Computed values

According to r²SCAN, Nd₂CrO₄ in I4/mmm has a mass per unit volume of 6.88 g/cm³ and a decomposition energy ΔE_d (compound minus competing phases) of 74 meV per atom.

At the r2SCAN+rVV10 level, PdSe5 in P-1 shows a ΔH_f of -0.08 eV per atom.

According to r²SCAN, EuIr4Al in Cmmm has a net spin moment of 0.91 μ_B/atom.

According to HSE, LuIrSe3 in Pnma has a theoretical smallest direct gap of 1.06 eV.

According to PBEsol+DMFT on the frontier bands at 600 K, paramagnetic, TiOCl in Pmmn (kelvin: 600) has a PM-phase bandgap E_g with the frontier bands treated in DMFT of 2.4 eV, a long-lived local moment along one axis from paramagnetic DMFT on the frontier bands of 1 μ_B and an instantaneous local magnetic moment along one axis from DMFT on the frontier bands of 1 μ_B. Experiment gives TiOCl (orthorhombic FeOCl type, Pmmn) a band gap of 2.0 eV (optical spectroscopy).

According to GGA-PBE, Ba2Eu2Hf3O10 in I4/mmm has a ΔH_f of -3.23 eV per atom.

According to r²SCAN, CoNiSi in Pnma has an average volume per atom of 10.5 Å3/atom.

According to HSEsol, TlCuSe in P4/nmm has a theoretical band gap of 0.52 eV. Experimentally, TlCuSe (P4/nmm) has a band gap of 0.56 eV (polycrystal, doped, Arrhenius fit of Hall carrier density).

At the r²SCAN level, Na₆O(SO₃)(SO₄) in P3m1 shows a ΔH_f of -1.76 eV per atom.

According to r²SCAN, Ni2P in P-62m has a mass per unit volume of 7.54 g/cm³, a decomposition energy ΔE_d (compound minus competing phases) of 33 meV per atom, an atomization energy per atom of 4.72 eV per atom and a Fermi-level density of states of 0.64 per eV per atom. Experiment gives it a density of 7.33 g/cm³ (300 K).

At the r2SCAN+rVV10 level, CsBO2 in Cmc21 shows a mass per unit volume of 4.09 g/cm³, a decomposition energy ΔE_d (compound minus competing phases) of 40 meV per atom and an atomization energy per atom of 5.62 eV per atom. In experiments on CsBO2 (cubic), the density is 3.7 g/cm³ (approximate).

At the r²SCAN level, Li₃Ni₂O₅ in C2/m shows an average volume per atom of 8.1 Å3/atom.

According to r²SCAN, Ra2GaPaO6 in Fm-3m has a ΔH_f of -3.11 eV per atom.

At the HSE level, AlO(OH) in Fdd2 shows a ΔH_f of -2.35 eV per atom. In experiments on AlO(OH) (boehmite, Cmcm), the formation enthalpy is -987.4 kJ/mol (298 K).

According to r2SCAN+U, Mn₂ScRuO₆ in R3 has a mass per unit volume of 5.25 g/cm³.

At the r2SCAN+D4 level, PH₃S in P-1 shows an average volume per atom of 14.8 Å3/atom.

At the r²SCAN level, K₃VO₄ (tripotassium orthovanadate) in I-43m shows a net spin moment of 0.00 μ_B/atom.

At the HSE level, Pb₂ZnWO₆ (lead zinc tungstate) in C2 shows a theoretical band gap of 3.78 eV.

According to r²SCAN, Th(AsO4)Cl in C2/c has a mass per unit volume of 4.47 g/cm³, a decomposition energy ΔE_d (compound minus competing phases) of 79 meV per atom and an atomization energy per atom of 5.53 eV per atom.

At the HSE level, K₂PdCl₄ (potassium palladium(II) chloride) in C2/m shows a theoretical smallest direct gap of 3.32 eV. Experiment gives K2PdCl4 (P4/mmm) an optical gap of 1.83 eV (single crystal, 8 K, optical absorption).

According to r2SCAN+U, Cu₃Ni₂Au₂O₈ in P-1 has a ΔH_f of -0.68 eV per atom.

According to r2SCAN+U, Cu₂TiF₈ in P-1 has a mass per unit volume of 3.36 g/cm³.

According to r²SCAN, ThNi5 in P6/mmm has an average volume per atom of 13.7 Å3/atom. Experiment gives it a volume of 13.96 Å³/atom (diffraction).

According to r²SCAN, Ba₂Mn₂SnSb₃ in Immm has a largest site-resolved magnetic moment of 4.18 μ_B, a net magnetization of 0.00 T, a magnitude of the spin polarisation P at the Fermi energy of 0.0 % and an energy of the lowest non-ferromagnetic order relative to the ferromagnetic state of -307 meV per magnetic atom.

At the r²SCAN level, Li₂CoOSe in I4/mmm shows a theoretical smallest direct gap of 0.91 eV.

At the r2SCAN+rVV10 level, VMnNi₂Sb₂ in I-42d shows an average volume per atom of 16.8 Å3/atom.

According to r2SCAN+rVV10, RbF in Amm2 has an average volume per atom of 20.1 Å3/atom. In experiments on RbF (Fm-3m), the volume is 22.43 Å³/atom (diffraction).

According to r²SCAN, ZnAs₂O₄ (zinc metaarsenite) in P4₂/mbc has a net spin moment of 0.00 μ_B/atom.

According to GGA-PBE, K₄LiTlSn₃ in Cc has a ΔH_f of -0.27 eV per atom.

At the r²SCAN level, Ta₃AlC₂ MAX phase shows a mass per unit volume of 12.43 g/cm³, a decomposition energy ΔE_d (compound minus competing phases) of -15 meV per atom and a Fermi-level density of states of 0.07 per eV per atom. Experiment gives Ta3AlC2 (P63/mmc) a density of 12.2 g/cm³ (theoretical density from lattice parameters).

According to r2SCAN+rVV10, Cs₂(N₃)Br in P4/mbm has a net spin moment of 0.00 μ_B/atom.

At the r2SCAN+D4 level, GeAs2S5 in P21 shows a net spin moment of 0.00 μ_B/atom.